DFT results

Calculations on D022 tantalum trialuminide in #139 with revTPSS yield a volume per atom of 15.6 A^3/atom. In the lab, it shows a volume of 15.75 Å³/atom (293 K, diffraction).

With vdW-DF-cx, we obtain for half-Heusler MnPtSn a volume per atom of 19.3 A^3/atom. In the lab, it shows a volume of 20.48 Å³/atom (diffraction).

With HSEsol, we obtain for YAu₃ in #59 a volume per atom of 19.1 A^3/atom.

With DFT (PBEsol), we obtain for rubidium tetrachloroaurate in #15 a volume per atom of 29.2 A^3/atom. Experimentally, it has a volume of 29.33 Å³/atom (diffraction).